Computed values

With sX-LDA, we obtain for Ba1 Bi1 Li1 (P63/mmc) (applied [0001]–[1-100] shear of +1.8%) a theoretical electronic band gap of 0.71 eV.

Calculations on N4 Ru1 Ti2 Zr1 (P-6m2) (under 9 GPa pressure) with HSE12 yield a theoretical electronic band gap of 0.00 eV.

Calculations on AgSnGaF6 (P3) (-0.75% biaxial strain in the (0001) plane) with HSE06 yield a theoretical electronic band gap of 5.03 eV.

Calculations on Ag3AsO4 (R3c) (+1% uniaxial strain along [11-20]) with GW (G0W0 from HSE06) yield a theoretical electronic band gap of 1.82 eV. As measured, unstrained Ag3AsO4 (P-43n) has a band gap of 1.6 eV (powder).

With AM05, we obtain for O7 Sr1 Ti3 (P21/m) (uniaxial strain ε = +2% along [100]) a theoretical electronic band gap of 2.48 eV.

Calculations on BC8 Si (uniaxial strain ε = +2.4% along [001]) with r2SCAN yield a theoretical electronic band gap of 0.00 eV. When unstrained Si (BC8, Ia-3) is measured, the band gap is 0.03 eV (direct).

Calculations on O6 Ru1 Ti2 (P312) ((0001)-plane biaxial strain: +1.5%) with HSE03 yield a theoretical electronic band gap of 0.00 eV.

Calculations on Sn1 Te2 (P-6m2) with HSE06 yield a theoretical electronic band gap of 0.00 eV.

Calculations on V2Sn3Se10 (P-3m1) (at 8 GPa) with M06-SX yield a theoretical electronic band gap of 0.00 eV.

Calculations on As2 N2 Nb3 Ta1 (Cm) (under 1.5 GPa pressure) with HSEsol yield a theoretical electronic band gap of 0.00 eV.

Calculations on Ge1 O10 Sc4 Si1 (I-4m2) with HSE06 yield a theoretical electronic band gap of 4.59 eV.

With HSE12s, we obtain for As4 Be2 Pb1 Sn1 (I-4) (under 1 GPa pressure) a theoretical electronic band gap of 0.56 eV.

With PBEsol, we obtain for Cu7 Pd3 (C2/m) (uniaxial strain ε = -2.4% along [001]) a theoretical electronic band gap of 0.00 eV.

Calculations on Ge1 Se2 (I-42d) (with the lattice vectors of GeS2) with B3PW91 yield a theoretical electronic band gap of 2.64 eV. When unstrained Ge1 Se2 (amorphous, glass) is measured, the optical gap is 2.24 eV (approximate).

With PBEsol, we obtain for Ca1 Ga2 Mg1 Ni1 (P4/mmm) (under 3 GPa pressure) a theoretical electronic band gap of 0.00 eV.

Calculations on Cu2GaAlSe4 (Aem2) with HSE06 yield a theoretical electronic band gap of 0.83 eV. As measured, CuAl0.5Ga0.5Se2 (alloy) has a band gap of 2.21 eV (single crystal, 10 K, from A exciton series, wavelength-modulated reflectivity).